DFT results

compound & symmetry & case & functional & remark & result & measured \\
\hline
yttrium gallium garnet & Ia$\bar{3}$d, No. 230 & - & revPBE & - & calculated smallest valence-to-conduction band separation at the same k-point 3.33 eV & optical gap 5.5 eV (295 K, absorption onset) \\
CeCoIn$_5$ & P4/mmm, No. 123 & - & AM05 & - & V/N 21.9 Å^3/atom & volume 22.80 Å³/atom (diffraction) \\
antifluorite lithium telluride & - & - & PET-OMATPES (a learned potential that was trained on r2SCAN), at its own relaxed structure and not DFT's & - & V/N 22.9 Å^3/atom & volume 22.93 Å³/atom (diffraction) \\
palladium iodate & Pbca, No. 61 & at the r2SCAN+rVV10 geometry & LC-ωPBE & - & calculated smallest valence-to-conduction band separation at the same k-point 8.64 eV & - \\
chromium(II) sulfide & C2/c, No. 15 & - & HSE06+D3 & D3 may have made this false; in its own antiferromagnetic order & net spin moment 0.00 μB per atom & - \\
lillianite (Pb$_3$Bi$_2$S$_6$) & - & - & optB88-vdW & - & formation energy per atom -0.54 eV/atom & - \\
CsCl-type ScPt & - & - & revPBE & - & formation energy per atom -1.21 eV/atom & formation enthalpy -209.6 kJ/mol \\
K2FeGe3Se8 & P21 & - & vdW-DF-cx & - & formation energy per atom -0.50 eV/atom & - \\
uranium nitride & Fm$\bar{3}$m, No. 225 & - & r2SCAN-L & in its own antiferromagnetic order & net spin moment 0.00 μB per atom & - \\
LaAu2Ge2 & I4/mmm & - & revTPSS & - & formation energy per atom -0.66 eV/atom & - \\
Rb(H$_2$SeO$_3$)(HSeO$_3$) & P2$_1$2$_1$2$_1$, No. 19 & - & rev-vdW-DF2 & - & calculated smallest valence-to-conduction band separation at the same k-point 4.07 eV & optical gap 4.84 eV (single crystal, 293 K, optical absorption edge) \\
orthorhombic lanthanum indate & - & - & PBE+D3 & - & V/N 14.2 Å^3/atom & volume 13.97 Å³/atom (295 K, diffraction) \\
CsAg$_5$Te$_3$ & P4$_2$/mnm, No. 136 & - & r2SCAN, corrected for spin-orbit coupling & - & calculated band gap E$_g$ 0.14 eV & - \\
tistarite (titanium(III) oxide) & - & - & rVV10 & - & stiffness matrix element C33 300 GPa; stiffness matrix element C44 91.4 GPa; stiffness matrix element C66 85.8 GPa & - \\
cesium silver bismuth bromide & Fm$\bar{3}$m, No. 225 & - & BLYP & - & a-axis lattice constant 11.771 Å & a = 11.271 Å (double perovskite) \\
α-BaZn2As2 & Pnma & - & r2SCAN+rVV10 & - & calculated smallest valence-to-conduction band separation at the same k-point 0.46 eV & - \\